First-principles data

- HfZrSn2Se8, sheet, -2.4% uniaxial strain along a shortest lattice vector: GGA-PBEsol lattice parameter a 7.297 Å, unit-cell edge length b 13.44 Å, mean NN distance 2.671 Å, thickness between the outermost atoms 3.208 Å, distance from hafnium to the closest atom in its first coordination shell 2.649 Å, distance from hafnium to the furthest atom in its first coordination sphere 2.684 Å
- willemite-II silicon nitride, under uniaxial strain of -1% in the [111] direction: GGA-PBEsol lattice parameter a 6.441 Å, density 3.487 g/cm3, mean NN distance 1.741 Å, distance from nitrogen to the closest atom in its first coordination shell 1.740 Å, distance from nitrogen to the furthest atom in its first coordination sphere 1.748 Å, average transverse strain 0.183 %; vs experiment: unstrained Si3N4 (phase not stated): density = 3.18 g/cm³ (whiskers)
- GaAlP2 in P3m1: GGA-PBE lattice parameter a 3.884 Å, unit cell dimension c 12.78 Å, density 3.156 g/cm3, mean NN distance 2.382 Å
- Sr3CdFe2O6 in C2/m, -1.6% biaxial strain in the (100) plane: GGA-PBE lattice parameter a 9.141 Å, unit-cell edge length b 5.698 Å, unit cell dimension c 6.652 Å, density 5.659 g/cm3, mean NN distance 2.112 Å, distance from strontium to the closest atom in its first coordination shell 2.628 Å
- PdNi$_7$Si$_8$ in Pm, No. 6, -1% biaxial strain parallel to (010): GGA-PBE lattice parameter a 5.640 Å, unit-cell edge length b 3.405 Å, unit cell dimension c 10.43 Å, density 6.150 g/cm3, mean NN distance 2.301 Å, distance from silicon to the closest atom in its first coordination shell 2.248 Å
- ordered Sc$_{0.5}$Al$_{0.5}$N in Cm, No. 8, under uniaxial strain of -1.5% in the [001] direction: r²SCAN lattice parameter a 5.879 Å, unit-cell edge length b 10.13 Å, unit cell dimension c 4.854 Å, density 3.445 g/cm3, mean NN distance 1.935 Å, distance from scandium to the closest atom in its first coordination shell 2.057 Å
- Ni3Fe in Pmmn, +3% biaxial strain in the (001) plane: GGA-PBE lattice parameter a 4.180 Å, unit-cell edge length b 5.177 Å, unit cell dimension c 4.251 Å, density 8.373 g/cm3, mean NN distance 2.481 Å, distance from nickel to the closest atom in its first coordination shell 2.481 Å
- GeGa$_4$Te$_7$ in P-3m1, No. 164, under uniaxial strain of -3% in the [1-100] direction: rev-vdW-DF2 lattice parameter a 4.023 Å, unit cell dimension c 22.79 Å, density 6.392 g/cm3, mean NN distance 2.779 Å, distance from gallium to the closest atom in its first coordination shell 2.709 Å, distance from gallium to the furthest atom in its first coordination sphere 3.173 Å
- WIrO$_4$ in Pmmm, No. 47: GGA-PBE lattice parameter a 3.025 Å, unit-cell edge length b 6.689 Å, unit cell dimension c 6.724 Å, density 10.74 g/cm3, mean NN distance 1.986 Å
- tetragonal palladium(II) oxide in P4$_2$/mmc, No. 131: GGA-PBEsol lattice parameter a 3.035 Å, unit cell dimension c 5.337 Å, density 8.270 g/cm3, mean NN distance 2.021 Å; vs experiment: a = 3.035, c = 5.325 Å (tetragonal), density = 8.3 g/cm³
- ordered Ge$_{0.5}$Si$_{0.5}$C in R3m, No. 160: GGA-PBEsol lattice parameter a 3.155 Å, unit cell dimension c 15.46 Å, density 4.662 g/cm3, mean NN distance 1.905 Å, distance from germanium to the closest atom in its first coordination shell 1.948 Å, distance from germanium to the furthest atom in its first coordination sphere 1.988 Å
- MnNbP2 in P-3m1, at 4.5 GPa: GGA-PBE lattice parameter a 3.276 Å, unit cell dimension c 6.052 Å, density 6.191 g/cm3, mean NN distance 2.375 Å, distance from manganese to the closest atom in its first coordination shell 2.325 Å, distance from manganese to the furthest atom in its first coordination sphere 2.325 Å
- β-Ge3N4 in P63/m: GGA-PBEsol lattice parameter a 8.051 Å, unit cell dimension c 3.082 Å, density 5.258 g/cm3, mean NN distance 1.836 Å, distance from nitrogen to the closest atom in its first coordination shell 1.834 Å, distance from nitrogen to the furthest atom in its first coordination sphere 1.848 Å; vs experiment: a = 8.038, c = 3.074 Å (powder); Ge3N4 (phase not stated): density = 5.25 g/cm³ (300 K)
- 51R-silicon carbide, under uniaxial strain of -0.75% in the [0001] direction: r²SCAN lattice parameter a 3.080 Å, unit cell dimension c 127.5 Å, density 3.242 g/cm3, mean NN distance 1.880 Å, distance from carbon to the closest atom in its first coordination shell 1.877 Å, distance from carbon to the furthest atom in its first coordination sphere 1.885 Å; vs experiment: unstrained SiC (51R, R3m): a = 3.073, c = 128.17 Å, density = 3.218 g/cm³ (300 K)
- GdPt3In5Ga in Pmmn: PBE+U lattice parameter a 4.522 Å, unit-cell edge length b 7.928 Å, unit cell dimension c 12.11 Å
- HfTiNbN$_3$ in P3m1, No. 156, -1.6% biaxial strain parallel to (0001): GGA-PBE lattice parameter a 3.074 Å, unit cell dimension c 7.728 Å, density 9.484 g/cm3, mean NN distance 2.173 Å, distance from nitrogen to the closest atom in its first coordination shell 2.117 Å, distance from nitrogen to the furthest atom in its first coordination sphere 2.230 Å